Simulation summary

2H-silicon carbide | SevenNet-l3i5 (machine-learned potential) | volume: 10.5 Å³/atom; vs experiment: volume = 10.34 Å³/atom (diffraction)
monoclinic MgCd<sub>4</sub>O<sub>5</sub> (Cm, no. 8) | SevenNet-l3i5 (machine-learned potential) | formation energy: -1.31 eV/atom
CdSbS2Br (C2/m), Si substituting for Sb, 16.7% Si | PBE+rVV10L | net spin moment of the cell: 0.997 μB | largest spin moment on one atom: 0.238 μB
orthorhombic TiPdSi<sub>2</sub> (Pmc2<sub>1</sub>, no. 26) | DFT (PBEsol) | lattice constant a: 3.728 Å | lattice constant b: 4.756 Å | lattice constant c: 6.524 Å | density: 6.043 g/cm³ | mean distance to the nearest neighbour: 2.439 Å | shortest distance between two atoms: 2.432 Å
trigonal BaCd<sub>2</sub>Sb<sub>2</sub> (P-3m1, no. 164), (10-11) surface plane, thickness t = 11.2 Å | DFT (PBE) | ionization energy: 3.78 eV
rock-salt SrS (Fm-3m), (110) surface, 4.2 Å film | DFT (PBE) | electron affinity: 1.97 eV
hexagonal Ga<sub>2</sub>AlN<sub>3</sub> (P6<sub>3</sub>mc, no. 186), gallium-site mercury (HgGa) (site 1 of 2), 1 in every 12 substituted | DFT (PBE) | substitution energy: 5.07 eV
orthorhombic Sb<sub>2</sub>SSeI<sub>2</sub> (Pmc2<sub>1</sub>, no. 26) | PBE+D3(BJ) (remark: doubtful) | hole mass (harmonic mean over directions): 0.744 m_e
Mg2TiSiO6 (R3) | DFT (PBE) | lattice constant a: 4.962 Å | lattice constant c: 13.72 Å | density: 3.755 g/cm³ | mean distance to the nearest neighbour: 1.871 Å | mean distance from Si to its 6 nearest neighbours: 1.826 Å
TiGeSi (Fdd2), (100) surface, 6.2 Å film | DFT (PBE) | work function: 4.02 eV
rhombohedral CsRbF<sub>2</sub> (R-3m, no. 166), (11-20) surface plane, thickness t = 8.4 Å | DFT (r2SCAN) | electron affinity: 0.39 eV
orthorhombic Cs<sub>2</sub>PdHgI<sub>5</sub>Cl (Fmm2, no. 42) | PW91 | theoretical band gap: 0.74 eV
LiO4I (I41/a), sheet, 4 layers | HSE06@PBE | electron affinity: 6.02 eV
wurtzite aluminum phosphide, (10-10) surface plane, thickness t = 10.1 Å | hybrid DFT (HSE06) | ionization energy: 6.17 eV
PbSb2O6-type calcium metaantimonate (P-31m, no. 162), (11-20) surface plane, thickness t = 10.6 Å | DFT (PBE) | ionization energy: 7.16 eV
CoAg (P-6m2), (11-20) surface, 6.8 Å film | DFT (PBE) | surface energy: 0.97 J/m2
face-centered cubic gold, (111) surface plane, thickness t = 7.1 Å | WC (remark: doubtful) | density of states within about 0.2 eV of the Fermi level: 0.314 states/eV per atom
orthorhombic vanadyl arsenate (Pmn2<sub>1</sub>, no. 31) | PBE+D3(BJ) | lattice constant a: 3.596 Å | lattice constant b: 4.673 Å | lattice constant c: 10.95 Å
InCr3O4Cl4 (Fmm2), sheet, 2 layers | rev-vdW-DF2 | cleavage energy: 0.22 J/m2
monoclinic GeSi<sub>2</sub>N<sub>4</sub> (Pm, no. 6), neutral germanium-on-silicon antisite defect (GeSi) (site 3 of 4), vs. pure elements, 28 atoms/cell | DFT (PBEsol) | formation energy: 2.33 eV
orthorhombic In<sub>2</sub>PAs (Pmn2<sub>1</sub>, no. 31) | PET-OMAD-S (machine-learned potential) | bulk modulus: 59 GPa
trigonal ZrSn<sub>2</sub>S<sub>4</sub>Se<sub>2</sub> (P3m1, no. 156), zirconium-site niobium (NbZr), 1 in every 4 substituted | LAK | net spin moment of the cell: 1 μB | largest spin moment on one atom: 0.699 μB
trigonal WMoAl<sub>10</sub> (P312, no. 149), aluminum-site iron (FeAl) (site 5 of 5), 1 in every 40 substituted | DFT (PBE) | lattice constant a: 4.899 Å | lattice constant c: 8.883 Å | mean distance from the doped site to its 12 nearest neighbours: 2.741 Å | change in volume per atom: -0.543 %
trigonal YPdAl (P31m, no. 157), palladium-site cobalt (CoPd) (9-fold site), 1 in every 9 substituted | DFT (PBE) (remark: doubtful: it includes the strain energy of another functional's geometry) | substitution energy: 1.50 eV